Simulation summary

With r2SCAN, we obtain for CoAgInSe3 (Cm) (remark: not the ground state) a net magnetic moment of 0.50 μB per atom.
With r2SCAN, we obtain for Sr4Mn4Sn3Ge (I4mm) (remark: not the ground state) a net magnetic moment of 1.49 μB per atom.
Calculations on Ru6ZnGaSn4 (P6/mmm) with r2SCAN yield a net magnetic moment of 0.55 μB per atom.
Calculations on Cs2FeF5 (P4/mmm) with PBEsol+SOC yield a net magnetic moment of 0.00 μB per atom.
Calculations on DyHBr2 (P63/mmc) with r2SCANh yield a net magnetic moment of 1.25 μB per atom.
With HSE06, we obtain for La2FeAlO6 (I4/m) (remark: not the ground state; doubtful: two programs disagree under PBEsol) a net magnetic moment of 0.50 μB per atom.
With r2SCAN, we obtain for ilmenite-type NiTiO3 (+1.5% uniaxial strain along [1-100]) (remark: not the ground state) a net magnetic moment of 0.40 μB per atom. As measured, unstrained NiTiO3 (R-3) has a saturation moment per atom of 0.446 μB (in a saturating field, 1.5 K, pulsed-field magnetisation).
Calculations on defect chalcopyrite CoGa2S4 with PBEsol yield a net magnetic moment of 0.43 μB per atom.
With AM05+SOC, we obtain for CrRh4 (I4/m) a net magnetic moment of 0.31 μB per atom.
Calculations on LuScTi4Co6 (I4/mmm) (at 5 GPa) with r2SCAN yield a net magnetic moment of 0.35 μB per atom.
Calculations on CaMn2NP (Cmcm) with LDA yield a net magnetic moment of 0.43 μB per atom.
With LDA, we obtain for FeCu4In (F-43m) (remark: not the ground state) a net magnetic moment of 0.46 μB per atom.
With PBEsol, we obtain for CoPdAgIn (Pmmm) (+3% shear strain between [001] and [010]) (remark: doubtful: it relaxed to a cell whose proportions differ from the given one's by over 8%) a net magnetic moment of 0.26 μB per atom.
With HSE06, we obtain for Mn2Fe3 (Fmmm) (remark: doubtful: it relaxed to a cell whose proportions differ from the given one's by over 8%) a net magnetic moment of 3.48 μB per atom.
With r2SCAN+SOC, we obtain for MnCo2Ge (Fm-3m) a net magnetic moment of 1.26 μB per atom. In experiments on it, the saturation moment per atom is 1.25 μB (polycrystal, 4.2 K, magnetisation at 70 kOe).
Calculations on MgMoF6 (R-3) with PBEsol+SOC yield a net magnetic moment of 0.25 μB per atom.
Calculations on Sc3CoNi2 (P4/mmm) with HSE06 yield a net magnetic moment of 0.28 μB per atom.
Calculations on Co4CuAgAl2 (Cmmm) (+3% biaxial strain in the (001) plane) with PBEsol+SOC yield a net magnetic moment of 0.58 μB per atom.
With r2SCAN, we obtain for MnGaSn (I4mm) (+0.5% biaxial strain in the (001) plane) a net magnetic moment of 0.00 μB per atom.
With r2SCAN, we obtain for α-O (C2/m) (at 1.5 GPa) a net magnetic moment of 1.00 μB per atom.
With rev-vdW-DF2, we obtain for FeBe3 (P4/mmm) (-1.6% uniaxial strain along [110]) (remark: not the ground state) a net magnetic moment of 0.00 μB per atom.
With PBEsol, we obtain for Cu3Au-type PtNi3 (+1.5% biaxial strain in the (001) plane, other dimensions held) a net magnetic moment of 0.62 μB per atom. Measurements on unstrained PtNi3 (Cu3Au type (L1_2), ordered, Pm-3m) find a saturation moment per atom of 0.38 μB (annealed, ordered; extrapolated to 0 K).
Calculations on YCo2NiB (P4/mmm) (on the lattice of YRh2NiB) with PBEsol yield a net magnetic moment of 0.00 μB per atom.
With r2SCAN, we obtain for InNbCu4 (F-43m) (remark: doubtful) a net magnetic moment of 0.31 μB per atom.
Calculations on NiCuIn (F-43m) (on the lattice of NiAuIn) with WC yield a net magnetic moment of 0.00 μB per atom.
Calculations on Fe2CuAl3 (P4/mmm) (+1.5% uniaxial strain along [110], other dimensions held) with WC yield a net magnetic moment of 0.03 μB per atom.
With LDA, we obtain for ordered Hf0.5Ti0.5Mn2 (F-43m) a net magnetic moment of 0.00 μB per atom.
Calculations on CsCuAlF6 (C2) (on the lattice of CsAgAlF6) with HSE06 yield a net magnetic moment of 0.11 μB per atom.
With LDA+U, we obtain for Nd3InN (Pm-3m) a net magnetic moment of 1.89 μB per atom.
Calculations on FeRh3Ga2 (P4/mmm) with HSE06 yield a net magnetic moment of 0.78 μB per atom.
With HSE06, we obtain for ScCo2Sn (Fm-3m) (-1.5% biaxial strain in the (001) plane) a net magnetic moment of 0.75 μB per atom. Measurements on unstrained ScCo2Sn (Fm-3m) find a saturation moment per atom of 0.255 μB (at 4.2 or 5 K).
With HSE06, we obtain for TaCrIr10 (C2/m) a net magnetic moment of 0.07 μB per atom.